Crystal  Symmetry  Theory  Mean atomic volume [Å³ per atom]  experiment
SnHgCu2SeS3  Cm, #8  DFT (r2SCAN)  22  -
Ti3In4Br12  Cm, #8  r2SCAN+U+rVV10  31  -
K2S2O7  C2/c, #15  DFT (r2SCAN)  15  volume 14.95 Å³/atom (diffraction)
Ga2SnGeS6  Fdd2  r2SCAN+rVV10  24  volume 23.79 Å³/atom (298 K, diffraction)
V4TiS8  P63/mmc, #194  DFT (r2SCAN)  17  -
NbFeTe2  Pmna, #53  r2SCAN+rVV10  24  volume 22.38 Å³/atom (diffraction)
In2Te2Se  I41md, #109  r2SCAN+rVV10  40  -
InSb2S4Cl  C2/m, #12  r2SCAN+rVV10  24  volume 24.32 Å³/atom (293 K, diffraction)
TlRbO2  R-3m, #166  DFT (r2SCAN)  17  -
ZnCu2SiTe2Se2  Fmm2, #42  DFT (r2SCAN)  24  -
spinel MgY2Te4  -  r2SCAN+rVV10  35  -
MgCrO4  C2/m  DFT (r2SCAN)  12  volume 12.47 Å³/atom (diffraction)